{"formula": "orthorhombic ordered Ge₀.₇Si₀.₃", "sg": "Imm2, orthorhombic", "xc": "DFT-HSE06", "computed direct band gap [eV]": 0.922, "hole conductivity effective mass (directional harmonic mean) [m_e]": 0.132}
{"formula": "scheelite-type lutetium arsenate", "xc": "SevenNet-0+D3(BJ) (machine-learned potential)", "volume per atom [Å³/atom]": 11.2, "lab value": "LuAsO4 (I41/amd): volume 12.53 Å³/atom (diffraction)"}
{"formula": "Ba3Al4O9", "sg": "R-3m", "xc": "GW (G0W0 from HSE06)", "computed direct band gap [eV]": 6.261}
{"formula": "tetragonal SrCuGe₂Si", "sg": "I4mm, tetragonal", "xc": "SevenNet-0 (machine-learned potential)", "remark": "without LO-TO splitting", "maximum zone-center phonon frequency (no LO-TO splitting) [cm-1]": 298}
{"formula": "TaVB4", "sg": "Immm", "xc": "DFT-PBEsol", "remark": "without LO-TO splitting", "maximum zone-center phonon frequency (no LO-TO splitting) [cm-1]": 886}
{"formula": "Hf4N", "sg": "Pm-3m", "case": "-2.25% uniaxial strain along [001], other dimensions held", "xc": "DFT-HSE06", "mean density of states in a window of roughly ±0.2 eV centred on E_F [states/eV per atom]": 0.750, "ΔE vs. the undeformed cell [meV/atom]": 7.179, "σ (uniaxial, tension positive) [GPa]": -5.970}
{"formula": "tetragonal CaIrNiSi₂", "sg": "I4̄m2, tetragonal", "xc": "PET-OMat-S (machine-learned potential)", "G_Hill [GPa]": 64.82, "aggregate Young's modulus Y (VRH) [GPa]": 164.5, "stiffness matrix element C11 [GPa]": 190.6, "stiffness matrix element C12 [GPa]": 63.96, "stiffness matrix element C13 [GPa]": 89.62, "stiffness matrix element C33 [GPa]": 205.0}
{"formula": "lautite (CuAsS)", "sg": "Pnma", "xc": "DFT-r2SCAN", "a [Å]": 11.34, "b-axis length [Å]": 3.770, "lattice parameter c [Å]": 5.408, "ρ [g/cc]": 4.898, "average distance from each atom to its closest neighbor [Å]": 2.271, "lab value": "a = 11.356, b = 3.754, c = 5.453 Å (diffraction, on the paper's own axes); CuAsS (lautite, Pna21): density 4.9 g/cm³"}
{"formula": "Cd2Fe3Si", "sg": "R-3m", "case": "+0.8% biaxial strain in the (0001) plane", "xc": "DFT-HSE06", "remark": "without LO-TO splitting", "maximum zone-center phonon frequency (no LO-TO splitting) [cm-1]": 396}
{"formula": "tetragonal AgGa₃P₂Se₂", "sg": "P4̄m2, tetragonal", "xc": "vdW-DF3-opt1", "formation energy [eV/atom]": -0.38}
{"formula": "tetragonal RbLi₂F₃", "sg": "I4/mmm, tetragonal", "xc": "DD-RSH-CAM", "computed direct band gap [eV]": 13.74}
{"formula": "tetragonal Fr₂MgH₄", "sg": "I4/mmm, tetragonal", "xc": "DFT-HSE06", "m_e* [m_e]": 0.38}
{"formula": "Zr2Ge", "sg": "I4/mcm", "xc": "DFT-PBEsol", "mean density of states in a window of roughly ±0.4 eV centred on E_F [states/eV per atom]": 0.564, "highest Gamma-point phonon wavenumber of the calculated cell [cm-1]": 265.7}
{"formula": "AlBAs2", "sg": "P-4m2", "case": "+1.5% biaxial strain in the (001) plane", "xc": "PET-MAD-S 1.6 (machine-learned potential)", "volume per atom [Å³/atom]": 18.4}
{"formula": "trigonal GaBP₂", "sg": "P3m1, trigonal", "case": "uniaxially strained by -1% along [11̄00]", "xc": "PET-OMAD-S (machine-learned potential)", "ΔE vs. the undeformed cell [meV/atom]": 0.766, "σ (uniaxial, tension positive) [GPa]": -1.583}
{"formula": "cubic FeCo₂Pb", "sg": "Fm3̄m, cubic", "xc": "PET-OMat-S (machine-learned potential)", "bulk modulus K [GPa]": 136}